{"formula": "Mg2CdZnSeS3", "sg": "No. 8", "xc": "DFT (PBEsol)", "volume [Å³/atom]": 23.0}
{"formula": "HfAlC2", "sg": "No. 123", "xc": "PET-MAD-S 1.6 (machine-learned potential)", "volume [Å³/atom]": 11.2}
{"formula": "AuBiS2", "sg": "R-3m", "case": "+0.75% biaxial strain in the (0001) plane", "xc": "WC", "volume [Å³/atom]": 29.0}
{"formula": "Pt4AgTiCu4", "sg": "No. 47", "xc": "r2SCAN meta-GGA", "volume [Å³/atom]": 14.0}
{"formula": "BaAs2Bi", "sg": "No. 12", "xc": "r2SCAN meta-GGA", "volume [Å³/atom]": 31.8}
{"formula": "TiCr3", "sg": "No. 71", "xc": "DFT (PBEsol)", "volume [Å³/atom]": 12.2}
{"formula": "In3AlAs2Sb2", "sg": "Cmm2", "case": "-0.5% uniaxial strain along [010]", "xc": "SevenNet-l3i5 (machine-learned potential)", "volume [Å³/atom]": 31.2}
{"formula": "HfV2Rh9", "sg": "P-3m1", "xc": "MACE-MPA-0 (machine-learned potential)", "volume [Å³/atom]": 14.4}
{"formula": "SrMgAu2In2", "sg": "No. 164", "xc": "HSE06 hybrid DFT", "volume [Å³/atom]": 24.4}
{"formula": "PbSi3", "sg": "No. 12", "xc": "HSE06 hybrid DFT", "volume [Å³/atom]": 24.2}
{"formula": "ilmenite nickel titanate", "sg": "No. 148", "xc": "B3LYP", "remark": "not the ground state", "volume [Å³/atom]": 10.3, "measured": "volume 10.11 Å³/atom (diffraction)"}
{"formula": "LaAuSe2", "sg": "No. 12", "case": "-1% biaxial strain in the (001) plane", "xc": "optB86b-vdW", "volume [Å³/atom]": 28.9}
{"formula": "bct silicon", "sg": "No. 139", "case": "at 2 GPa", "xc": "r2SCAN meta-GGA", "volume [Å³/atom]": 20.8, "measured": "Si (Fd-3m) at ambient pressure: volume 20.02 Å³/atom (diffraction)"}
{"formula": "TiSi2-type RuAl2", "case": "-1% biaxial strain in the (001) plane", "xc": "N12-SX", "volume [Å³/atom]": 13.5}
{"formula": "Sb6S3Se2Te4", "sg": "No. 8", "case": "at 3 GPa", "xc": "PET-OMat-S+D3(BJ) (machine-learned potential)", "volume [Å³/atom]": 26.3}
{"formula": "trigonal barium disilicide", "sg": "No. 164", "case": "-0.75% biaxial strain in the (11-20) plane", "xc": "DFT (PBEsol)", "volume [Å³/atom]": 24.2, "measured": "unstrained BaSi2 (P-3m1): volume 25.20 Å³/atom (diffraction)"}